Computed values

Calculations on a neutral N vacancy (next to 3 In and 3 Sc) in ScInGaN3 (space group P3m1) (24-atom cell) with DFT-PBEsol (remark: doubtful: the moment doesn't fit the electron count, so bands are partly filled on this k-mesh) yield a calculated largest eigenvalue gap in the neighborhood of the Fermi level of 1.138 eV and a calculated energy separation between the highest filled and lowest empty states of 0.000 eV. With DFT-PBEsol, we obtain for a neutral Ag-site vacancy in AgTaO3 (silver tantalate) (space group R-3c) (40-atom host supercell) (remark: doubtful: the moment doesn't fit the electron count, so bands are partly filled on this k-mesh) a calculated largest eigenvalue gap in the neighborhood of the Fermi level of 1.893 eV and a calculated energy separation between the highest filled and lowest empty states of 0.000 eV. With PBE0@PBE, we obtain for a neutral S-site vacancy in GeS2 (germanium(IV) sulfide) (space group Ibam) (-2.4% biaxial strain in the (001) plane, 36-atom supercell) a calculated largest eigenvalue gap in the neighborhood of the Fermi level of 2.637 eV and a calculated energy separation between the highest filled and lowest empty states of 2.637 eV. Experimentally, undoped GeS2 (amorphous) has an optical gap of 3.07 eV. With r2SCAN+D3(BJ), we obtain for a neutral Se-site vacancy (site 1 of 3) in WMoSe3Te (space group P3m1) (24-atom host supercell) a calculated largest eigenvalue gap in the neighborhood of the Fermi level of 0.417 eV and a calculated energy separation between the highest filled and lowest empty states of 0.417 eV. Calculations on a neutral As-site vacancy in Be2SiGeAs4 (space group I-4) (32-atom host supercell) with DFT-r2SCAN yield a calculated largest eigenvalue gap in the neighborhood of the Fermi level of 0.266 eV and a calculated energy separation between the highest filled and lowest empty states of 0.000 eV. With DFT-PBE, we obtain for Al2PAs (space group R3m) a calculated largest eigenvalue gap in the neighborhood of the Fermi level of 1.353 eV and a calculated energy separation between the highest filled and lowest empty states of 1.353 eV. Calculations on ScAlSe3 (space group P3m1) with DFT-HSE06 yield a calculated largest eigenvalue gap in the neighborhood of the Fermi level of 2.158 eV and a calculated energy separation between the highest filled and lowest empty states of 2.158 eV. With SCAN, we obtain for RbPb2PBr2 (space group P-6m2) a calculated largest eigenvalue gap in the neighborhood of the Fermi level of 0.486 eV and a calculated energy separation between the highest filled and lowest empty states of 0.486 eV. Calculations on SnGeO4 (space group Pc) with PBE+D3(BJ) yield a calculated largest eigenvalue gap in the neighborhood of the Fermi level of 2.718 eV and a calculated energy separation between the highest filled and lowest empty states of 2.718 eV. With DFT-PBE, we obtain for a neutral O interstitial in In3Al2P3As2 (space group Cm) (30-atom cell) a calculated largest eigenvalue gap in the neighborhood of the Fermi level of 0.567 eV and a calculated energy separation between the highest filled and lowest empty states of 0.567 eV. Calculations on a neutral O-site vacancy (site 5 of 6) in HfZr3O8 (space group Pmm2) (24-atom host supercell) with HSE06@PBE yield a calculated largest eigenvalue gap in the neighborhood of the Fermi level of 3.454 eV and a calculated energy separation between the highest filled and lowest empty states of 1.974 eV. With B3LYP, we obtain for ZrO2 (space group P42/nmc) a calculated largest eigenvalue gap in the neighborhood of the Fermi level of 6.023 eV and a calculated energy separation between the highest filled and lowest empty states of 6.023 eV. Experiment gives it a band gap of 5.8 eV (tetragonal). Calculations on a neutral N vacancy (next to 2 Ge and 2 Si) in Si2GeN4 (space group Imma) (28-atom cell) with PBE+D3(BJ) yield a calculated largest eigenvalue gap in the neighborhood of the Fermi level of 0.905 eV and a calculated energy separation between the highest filled and lowest empty states of 0.000 eV. Calculations on a neutral Na-site vacancy (site 2 of 2) in Na2PS3 (space group C2/m) (36-atom host supercell) with r2SCAN+D3(BJ)-ATM yield a calculated largest eigenvalue gap in the neighborhood of the Fermi level of 3.318 eV and a calculated energy separation between the highest filled and lowest empty states of 0.000 eV. Calculations on GaAl2As3 (space group P3m1) with MS2 yield a calculated largest eigenvalue gap in the neighborhood of the Fermi level of 1.603 eV and a calculated energy separation between the highest filled and lowest empty states of 1.603 eV. With PBE+D3(BJ), we obtain for a neutral S-on-W antisite defect (site 1 of 3) in W3MoS8 (space group Pmm2) (24-atom host supercell) a calculated largest eigenvalue gap in the neighborhood of the Fermi level of 0.336 eV and a calculated energy separation between the highest filled and lowest empty states of 0.000 eV. Experiment gives Mo0.25W0.75S2 (alloy, P63/mmc) an optical gap of 1.9 eV (1 layer, reflectance contrast at room temperature). Calculations on CsRbLiInCl6 (space group F-43m) with DFT-PBE yield a calculated largest eigenvalue gap in the neighborhood of the Fermi level of 2.851 eV and a calculated energy separation between the highest filled and lowest empty states of 2.851 eV. With HSE06@PBE, we obtain for InGa3N4 (space group P6_3mc) a calculated largest eigenvalue gap in the neighborhood of the Fermi level of 2.112 eV and a calculated energy separation between the highest filled and lowest empty states of 2.112 eV. When In0.25Ga0.75N (alloy, wurtzite, P63mc) is measured, the band gap is 2.71 eV (film, spectroscopic ellipsometry). With DFT-PBE, we obtain for a substitutional Li impurity at the Zn site in NaZnP (space group P4/nmm) (+3% biaxial strain in the (001) plane, 1/8 doping) a calculated largest eigenvalue gap in the neighborhood of the Fermi level of 0.802 eV and a calculated energy separation between the highest filled and lowest empty states of 0.000 eV. With DFT-HSE06, we obtain for GeSi5N8 (space group Pm) a calculated largest eigenvalue gap in the neighborhood of the Fermi level of 5.638 eV and a calculated energy separation between the highest filled and lowest empty states of 5.638 eV. Calculations on a two-dimensional structure of ZrS2 (zirconium(IV) sulfide) with DFT-PBEsol yield a calculated largest eigenvalue gap in the neighborhood of the Fermi level of 0.972 eV and a calculated energy separation between the highest filled and lowest empty states of 0.972 eV. With HSE06@PBE, we obtain for willemite-II silicon nitride (space group I-43d) a calculated largest eigenvalue gap in the neighborhood of the Fermi level of 5.559 eV and a calculated energy separation between the highest filled and lowest empty states of 5.559 eV. In the lab, Si3N4 (amorphous) shows a band gap of 5.0 eV (approximate value). With DFT-r2SCAN, we obtain for a neutral N-site vacancy (site 8 of 8) in Hf2ZrSi3N8 (space group P1) (28-atom host supercell) a calculated largest eigenvalue gap in the neighborhood of the Fermi level of 1.200 eV and a calculated energy separation between the highest filled and lowest empty states of 0.331 eV. Calculations on a substitutional Hg impurity at the Cd site (site 2 of 3) in Mg2Cd3Te5 (space group Cm) (1-in-9 replacement) with rSCAN yield a calculated largest eigenvalue gap in the neighborhood of the Fermi level of 1.459 eV and a calculated energy separation between the highest filled and lowest empty states of 1.459 eV. Experiment gives Cd0.6Mg0.4Te (alloy, F-43m) a band gap of 2.35 eV (film, 5 K). With HSE06@PBE, we obtain for neutral interstitial Zn in MgZnO2 (space group Pmn2_1) (32-atom host supercell) a calculated largest eigenvalue gap in the neighborhood of the Fermi level of 2.164 eV and a calculated energy separation between the highest filled and lowest empty states of 2.164 eV. In experiments on MgZnO2 (alloy, P63mc), the band gap is 4.5 eV (film). Calculations on a substitutional In impurity at the Zr site in reidite (zirconium orthosilicate) (space group I4_1/a) (dopant: In, 25%) with DFT-HSE06 yield a calculated largest eigenvalue gap in the neighborhood of the Fermi level of 5.577 eV and a calculated energy separation between the highest filled and lowest empty states of 0.000 eV. Experimentally, undoped ZrSiO4 (body-centred tetragonal, I41/amd) has a band gap of 6.5 eV (approximate experimental value). Calculations on W substituting for Mo in wolframite-type MnMoO4 (space group P2/c) (1 in 4) with DFT-HSE06 (remark: doubtful) yield a calculated largest eigenvalue gap in the neighborhood of the Fermi level of 1.644 eV. Calculations on a substitutional Si impurity in a sheet of C (carbon) (dopant: Si, 1.85%) with RPBE yield a calculated largest eigenvalue gap in the neighborhood of the Fermi level of 0.308 eV and a calculated energy separation between the highest filled and lowest empty states of 0.000 eV. With rSCAN, we obtain for a neutral P-on-As antisite defect (next to 4 In) in In3Al2PAs4 (space group Cm) (30-atom host supercell) a calculated largest eigenvalue gap in the neighborhood of the Fermi level of 0.996 eV and a calculated energy separation between the highest filled and lowest empty states of 0.996 eV. With DFT (LDA), we obtain for Ga substituting for Ge (site 2 of 6) in Ge3Si (space group P3m1) (1 in 24) a calculated largest eigenvalue gap in the neighborhood of the Fermi level of 0.249 eV and a calculated energy separation between the highest filled and lowest empty states of 0.000 eV. Calculations on a neutral O-site vacancy (next to 2 Cd and 4 Mg) in Mg2CdZnO4 (space group P4/mmm) (32-atom host supercell) with HSE03 yield a calculated largest eigenvalue gap in the neighborhood of the Fermi level of 2.165 eV and a calculated energy separation between the highest filled and lowest empty states of 2.165 eV. Calculations on a substitutional Na impurity at the Li site in alpha-lithia (1-in-16 replacement) with HSE06@PBE yield a calculated largest eigenvalue gap in the neighborhood of the Fermi level of 6.584 eV and a calculated energy separation between the highest filled and lowest empty states of 6.584 eV. Experiment gives undoped Li2O (Fm-3m) a band gap of 8.0 eV.